dolerophanite (copper oxysulfate) | optB86b-vdW | lattice constant a: 9.349 Å | lattice constant b: 6.343 Å | lattice constant c: 7.669 Å | cell angle β: 122.19 degrees [measured: a = 9.355, b = 6.312, c = 7.628 Å (monoclinic dolerophanite, C2/m setting, x-ray diffraction, on the paper's own axes)]
cubic La2O3 [Ia-3] | optB86b-vdW | lattice constant a: 11.340 Å [measured: a = 11.38 Å (bixbyite type)]
antifluorite magnesium silicide | GGA-PBEsol | lattice constant a: 6.324 Å [measured: a = 6.34 Å (antifluorite)]
monoclinic thallium gallium diselenide | r²SCAN | lattice constant a: 10.843 Å | lattice constant b: 10.844 Å | cell angle β: 99.73 degrees [measured: a = 10.772, b = 10.771, c = 15.636 Å (monoclinic layered, literature crystal structure, on the paper's own axes)]